compound & symmetry & system & method & remark & result & lab value \\
\hline
HfTiSi & Ima2 & - & LDA & - & volume 16.3 Å³ per atom & - \\
delafossite CuLaO$_{2}$ & - & +1.2% biaxial strain in the (0001) plane & GGA-PBEsol & - & volume 17.9 Å³ per atom & unstrained CuLaO2 (R-3m): volume 18.10 Å³/atom (diffraction) \\
Cu3Au-type Ir$_{3}$V & - & at 9 GPa & HSE & - & density of states within about 0.2 eV of the Fermi level 0.339 states/eV per atom; mean Fermi velocity 6.654 10⁵ m/s & - \\
15R-zinc monosulfide & R3m, No. 160 & -3% uniaxial strain along [1-100] & Stillinger-Weber (force field) & - & volume 19.6 Å³ per atom & unstrained ZnS (15-layer polytype, R3m): volume 19.85 Å³/atom (diffraction) \\
cubic SrHe$_{2}$TiF$_{6}$ & Fm$\bar{3}$m, No. 225 & - & GGA-PBEsol & doubtful & mean electron mass 4.65 electron masses & - \\
Ag2Zn & I4/mmm & +2.4% biaxial strain in the (100) plane & HSE & - & density of states within about 0.2 eV of the Fermi level 0.245 states/eV per atom; mean Fermi velocity 13.50 10⁵ m/s; mean in-plane stress, positive in tension 1.087 GPa & - \\
Sn4Ge3Si3 & Imm2 & - & GGA-PBEsol & - & density of states within about 0.2 eV of the Fermi level 0.067 states/eV per atom & - \\
rhombohedral AlBNAs & R3m, No. 160 & - & PBEsol on HSE06 bands with spin–orbit coupling & - & electron mobility at 300 K (mean over directions) 417.6 cm²/(V s); electron mobility at 300 K (in the basal plane) 393.4 cm²/(V s); electron mobility at 300 K (along c) 466.1 cm²/(V s); electron mobility at 300 K (in the strained plane, on average) 429.7 cm²/(V s); electron mobility at 300 K (normal to the strained plane) 393.4 cm²/(V s) & - \\
orthorhombic ZrHfGe$_{2}$Sb$_{2}$ & Imma, No. 74 & - & AM05 & doubtful: it includes the strain energy of another functional's geometry & energy of formation -0.61 eV per atom & - \\
rhombohedral ordered Si$_{2.5}$Ge$_{1.5}$C & R3m, No. 160 & at 6 GPa & optPBE-vdW & - & density of states within about 0.2 eV of the Fermi level 0.139 states/eV per atom & - \\
tetragonal V$_{2}$BiLuO$_{8}$ & I$\bar{4}$, No. 82 & - & GGA-PBEsol & without LO-TO splitting & top optical phonon 817 cm⁻¹ & - \\
AlPO4 & Cmcm & - & HSE & - & computed smallest direct gap 7.418 eV & - \\
cubic SnRh$_{7}$ & Fm$\bar{3}$m, No. 225 & - & HSE12s & - & computed band gap 0.00 eV & - \\
TiVCo2Sb2 & P-4m2 & - & r2SCAN+SOC & - & computed band gap 0.00 eV & - \\
tetragonal Zn$_{3}$MgBa$_{4}$Ge$_{4}$ & I$\bar{4}$2m, No. 121 & - & LDA & - & density of states within about 0.4 eV of the Fermi level 0.227 states/eV per atom & - \\
RuNi & R-3m & - & HISS & - & density of states within about 0.2 eV of the Fermi level 0.631 states/eV per atom; mean Fermi velocity 7.101 10⁵ m/s & - \\